With SevenNet-l3i5+D3(BJ) (machine-learned potential), we obtain for TiSiO4 in Fmmm (pressure: 6 GPa) a volume per atom of 20.1 Å³ per atom.
Calculations on ordered Mg0.5Zn0.5Se in P3m1 with DFT (PBEsol) yield a volume per atom of 24.8 Å³ per atom.
With DFT (PBEsol), we obtain for ordered Ba0.5Sr0.5ZrO3 in Imm2 (-1% (010) biaxial strain) a volume per atom of 14.0 Å³ per atom.
Calculations on CoRu7 in Im-3m with DFT (PBEsol) (remark: doubtful) yield a volume per atom of 13.4 Å³ per atom.
Calculations on CuLiAgS2 in I-4m2 with DFT (PBEsol) yield a volume per atom of 15.6 Å³ per atom.
With DFT (PBE), we obtain for InCu2Ag in F-43m a volume per atom of 16.1 Å³ per atom.
Calculations on ordered Hf0.5Ti0.5N in P4/mmm (-0.8% axial strain in the [110] direction) with PET-OMat-S (machine-learned potential) yield a volume per atom of 10.7 Å³ per atom.
With SevenNet-l3i5 (machine-learned potential), we obtain for CaBe2Ge2-type Ni2ThP2 (+1.5% (100) biaxial strain) a volume per atom of 15.4 Å³ per atom.
With GFN1-xTB (tight binding), we obtain for InB3N4 in P-43m a volume per atom of 8.2 Å³ per atom.
Calculations on LaGe2TaO8 in I-4m2 with SevenNet-l3i5 (machine-learned potential) yield a volume per atom of 13.0 Å³ per atom.
Calculations on ordered Ge0.5Si0.5O2 in Ima2 (pressure: 3 GPa) with DFT (PBE) yield a volume per atom of 16.1 Å³ per atom.
With WC, we obtain for Mg2CaSb2 in P-3m1 a volume per atom of 27.8 Å³ per atom. Experimentally, Mg2CaSb2 (P-3m1) has a volume of 28.51 Å³/atom (diffraction).
Calculations on NiAs-type FeTe (P63/mmc starting geometry) with DFT (PBEsol) yield a volume per atom of 17.3 Å³ per atom. When it is measured, the volume is 17.67 Å³/atom (diffraction).
Calculations on MoWTa in Fmm2 (-1.6% (001) biaxial strain) with PET-OMat-S (machine-learned potential) yield a volume per atom of 16.4 Å³ per atom.
Calculations on scheelite HfGeO4 (+1.5% (001) biaxial strain) with PET-OMAD-S+D3(BJ) (machine-learned potential) yield a volume per atom of 10.3 Å³ per atom. In experiments on unstrained HfGeO4 (I41/a), the volume is 10.34 Å³/atom (diffraction).
Calculations on InCuO2 in R3m (pressure: 1.5 GPa) with PET-MAD-S 1.6 (machine-learned potential) yield a volume per atom of 13.3 Å³ per atom. Experimentally, InCuO2 (R-3m) at ambient pressure has a volume of 13.60 Å³/atom (diffraction).
With DFT (PBE), we obtain for ordered Hf0.5Ti0.5MoSi2 in Pmm2 a volume per atom of 15.7 Å³ per atom.
With DFT (PBEsol), we obtain for Na2K2OI2 in I4/mmm (+1.2% (001) biaxial strain) a volume per atom of 30.6 Å³ per atom.
With GFN1-xTB (tight binding), we obtain for ZrSi5N8 in I-4 a volume per atom of 11.0 Å³ per atom.
Calculations on TiHfN in Pmn21 (+0.8% axial strain in the [010] direction) with DFT (PBE) yield a volume per atom of 14.0 Å³ per atom.
With r2SCAN meta-GGA, we obtain for HfZr2CrN4 in C2/m a volume per atom of 11.2 Å³ per atom.
With DFT (PBEsol), we obtain for GaIn2Sb3 in Cm a volume per atom of 32.5 Å³ per atom.
Calculations on Ta2CS in Amm2 (+2.4% (001) biaxial strain) with MACE-MPA-0 (machine-learned potential) yield a volume per atom of 14.6 Å³ per atom.
With MACE-MPA-0 (machine-learned potential), we obtain for TaCo3Li2O8 in R-3m a volume per atom of 10.2 Å³ per atom.